Calculated properties

| compound | space group | case | method | remark | result | measured |
|---|---|---|---|---|---|---|
| wurtzite InSb | P63mc | -2% biaxial strain in the (0001) plane | DFT-r2SCAN | - | minimum optical phonon frequency ω_min at the Γ point (imaginary modes negative) 30.05 cm⁻¹ | - |
| ZnFePBr | Pm | +1.6% biaxial strain in the (100) plane | DFT-PBE | - | distance from P to its farthest first-shell neighbor 2.517 angstrom; strain along the (100) plane normal -1.530 % | - |
| SrHfCu2Sb4 | P4mm | at 4 GPa | DFT-PBE | - | theoretical band gap 0.00 eV | - |
| Sn3ZrS8 | R-3m | -0.8% uniaxial strain along [0001] | PET-OMat-S (machine-learned potential) | - | volume per atom 24.2 Å³/atom | - |
| Bi2AlTlHf | P-4m2 | -2.4% biaxial strain in the (100) plane, other dimensions held | PET-OMAD-S (machine-learned potential) | - | elastic strain energy 9.452 meV/atom; half-trace of the in-plane stress tensor (compression negative) -2.176 GPa | - |
| ordered NbAs0.5P1.5 | Cm | -1.5% uniaxial strain along [001] | DFT-PBE | - | length of lattice vector a 9.011 angstrom; lattice parameter b 3.319 angstrom; c-axis lattice parameter 7.547 angstrom; calculated density 5.906 g/cm^3; mean distance to the closest neighbouring atom 2.511 angstrom; minimum first-shell coordination distance d_min of P 2.332 angstrom | - |
| L12 FePt3 | Pm-3m | - | PET-OMat-S (machine-learned potential) | without LO-TO splitting | top zone-centre optical mode 180 cm⁻¹ | - |
| AlB3N4 | P3m1 | -1% biaxial strain in the (11-20) plane | DFT-HSE06 | - | theoretical band gap 4.87 eV | - |
| α-tungstia | P4/ncc | - | CHGNet 0.3.0 (machine-learned potential) | doubtful | volume per atom 14.5 Å³/atom | volume 13.74 Å³/atom (diffraction) |
| Sn3Mg5Rb2 | I4/mmm | - | DFT-PBEsol | doubtful | N(E) within ~0.2 eV of E_F 0.234 states/eV per atom | - |
| α-cristobalite germanium(IV) oxide | - | - | SevenNet-l3i5+D3(BJ) (machine-learned potential) | - | formation energy from the elements -1.64 eV atom⁻¹ | GeO2 (hexagonal, P3121): formation enthalpy -1.911 eV/atom (298 K) |
| In3Sb3P4As2 | Cm | - | DFT-PBE | - | mean Sb-site bond distance (CN = 4) 2.669 angstrom | - |
| SbSI (antimony sulphoiodide) | Pnma | +4.5% shear strain between [010] and [100] | r2SCAN+rVV10 | - | theoretical band gap 1.71 eV | unstrained SbSI (paraelectric orthorhombic Pnma): band gap 1.89 eV (single crystal, 300 K, optical absorption spectroscopy) |
| Sn5MgO6 | Cm | +1.6% uniaxial strain along [010] | DFT-PBE | - | volume per atom 19.0 Å³/atom | - |
| ordered Al1.5Ga0.5O3 | Cm | -4.5% biaxial strain in the (010) plane, other dimensions held | DFT-r2SCAN | doubtful | m_h* (harmonic average over directions) 3.201 m0 | - |
| PdK2C2 | P-3m1 | - | MACE-MPA-0 (machine-learned potential) | - | volume per atom 24.3 Å³/atom | - |
| HfSi2N4 | Pm | on the lattice of GeSi2N4 | HSE06@PBE | - | theoretical minimum vertical band gap 3.412 eV | - |
| KScHf2O6 | Pmm2 | - | LAK | doubtful | m_h* (harmonic average over directions) 2.129 m0 | - |
| ordered Hf0.8Zr0.2N | R-3m | -0.5% biaxial strain in the (0001) plane | PET-MAD-S 1.6 (machine-learned potential) | - | volume per atom 11.7 Å³/atom | - |
| beta-bismuth(I) iodide | C2/m | +3.6% biaxial strain in the (100) plane | r2SCAN+D3(BJ) | - | distance from Bi to its farthest first-shell neighbor 3.138 angstrom; strain along the (100) plane normal -3.018 % | - |
| In2Ba3O3Se3 | Imm2 | on the lattice of Ba3In2O3S3 | DFT-r2SCAN | - | effective mass of electrons 0.40 m0 | - |
| TaMoIrCo5 | Amm2 | +3% biaxial strain in the (001) plane, other dimensions held | DFT-PBE | - | net magnetic moment μ 0.30 μB/atom | - |
| BN (boron nitride) | Fmm2 | -1% uniaxial strain along [010] | rev-vdW-DF2 | - | volume per atom 8.9 Å³/atom | unstrained BN (F-43m): volume 5.91 Å³/atom (diffraction) |
| Au6CTe | P-6m2 | - | DFT-PBE | - | formation energy from the elements 0.75 eV atom⁻¹ | - |